With r2SCAN, we obtain for Co (Pm-3n) an atomic volume of 11 Å³ per atom. Measurements on Co (Fm-3m) find a volume of 11.13 Å³/atom (291 K, diffraction).
With MACE-MPA-0 (machine-learned potential), we obtain for rhombohedral KLaSe₂ (R-3m) an atomic volume of 33 Å³ per atom.
Calculations on monoclinic C₄Br₂F₆Te (C2/c) (at 4.5 GPa) with rVV10 yield an atomic volume of 15 Å³ per atom.
Calculations on monoclinic HfTiSe₂Te₂ (Cm) with r²SCAN+D3(BJ) yield an atomic volume of 27 Å³ per atom.
With HSE06, we obtain for B-Ta₂O₅ (-3% uniaxial strain along [100]) an atomic volume of 12 Å³ per atom. As measured, unstrained Ta2O5 (Pmmm) has a volume of 12.73 Å³/atom (diffraction).
Calculations on trigonal P₂Se₃ (P-3m1) with MACE-MPA-0+D3(BJ) (machine-learned potential) yield an atomic volume of 21 Å³ per atom.
With r2SCAN, we obtain for YScTl2Se4 (P2/m) an atomic volume of 28 Å³ per atom.
With r2SCAN, we obtain for Na2TaNbO6 (R3) an atomic volume of 12 Å³ per atom.
Calculations on monoclinic Co₃NiAl₂ (Cm) (-0.8% biaxial strain in the (100) plane) with r2SCAN yield an atomic volume of 12 Å³ per atom.
Calculations on pyrite-type PdF₂ with BEEF-vdW yield an atomic volume of 13 Å³ per atom. In experiments on PdF2 (P42/mnm), the volume is 13.64 Å³/atom (diffraction).
With PBEsol, we obtain for tetragonal RuIn₃ (P4₂/mnm) (-0.8% uniaxial strain along [100]) an atomic volume of 22 Å³ per atom.
Calculations on Pt4AgPdPb2 (I4/mmm) with PET-OMAD-S (machine-learned potential) yield an atomic volume of 17 Å³ per atom.
Calculations on hexagonal Mg₄IrNiIn₂ (P-6m2) with vdW-DF3-opt1 yield an atomic volume of 19 Å³ per atom.
Calculations on ZrTaNi2Ge4 (P4mm) with PET-OMat-S (machine-learned potential) yield an atomic volume of 16 Å³ per atom.
Calculations on hexagonal LaCeCu₂Si₂ (P-6m2) with r2SCAN (remark: doubtful) yield an atomic volume of 21 Å³ per atom.
With rev-vdW-DF2, we obtain for SbAlCl6 (C2/m) an atomic volume of 29 Å³ per atom.
Calculations on monoclinic MgZnSSe (Pm) (-1.6% biaxial strain in the (001) plane) with r2SCAN yield an atomic volume of 22 Å³ per atom.
Calculations on monoclinic ThZrTiO₆ (Cm) (+1.6% uniaxial strain along [100]) with r²SCAN+rVV10 yield an atomic volume of 14 Å³ per atom.
Calculations on hexagonal Pt₆HfGe₄ (P-6m2) with PET-OMat-S (machine-learned potential) yield an atomic volume of 17 Å³ per atom.
With r²SCAN+D3(BJ), we obtain for trigonal VZr₂Pt₂S₁₀ (P-3m1) an atomic volume of 20 Å³ per atom.
Calculations on orthorhombic Hf₂Ti₂Hg₂AlGa (Pmm2) with PBEsol yield an atomic volume of 18 Å³ per atom.
With SevenNet-0 (machine-learned potential), we obtain for Ti6MoCo5 (Immm) an atomic volume of 14 Å³ per atom.
With MACE-MPA-0 (machine-learned potential), we obtain for orthorhombic VRuNiSi₃ (Pmm2) an atomic volume of 15 Å³ per atom.
With SevenNet-l3i5 (machine-learned potential), we obtain for hexagonal Co₄PdCu (P-6) (-0.8% uniaxial strain along [11-20]) an atomic volume of 12 Å³ per atom.
With PBEsol, we obtain for rhombohedral HgIn₄Sb₄Se (R3m) an atomic volume of 34 Å³ per atom.
With r2SCAN, we obtain for CuGaCl3Br (P1) an atomic volume of 26 Å³ per atom.
Calculations on trigonal TaNb₃C₂N₂ (P3m1) with PBEsol yield an atomic volume of 11 Å³ per atom.
Calculations on trigonal In₃GaN₃Sb (P3m1) (+1.5% uniaxial strain along [0001]) with r²SCAN+rVV10 yield an atomic volume of 19 Å³ per atom.
With r²SCAN+D3(BJ), we obtain for C12H10Cl2HgN2O4 (P-1) (at 2 GPa) an atomic volume of 10 Å³ per atom. Experimentally, C12H10Cl2HgN2O4 (P-1) at ambient pressure has a volume of 11.63 Å³/atom (298 K, diffraction).
Calculations on monoclinic HfTa₂SnSe₈ (P2/m) with rev-vdW-DF2 yield an atomic volume of 24 Å³ per atom.
With PBEsol, we obtain for trigonal Hf₂Ta₃N₄ (P-3m1) an atomic volume of 12 Å³ per atom.
With PET-OMat-S (machine-learned potential), we obtain for orthorhombic Ni₅Ag₃ (Fmmm) (-1.2% uniaxial strain along [100]) an atomic volume of 13 Å³ per atom.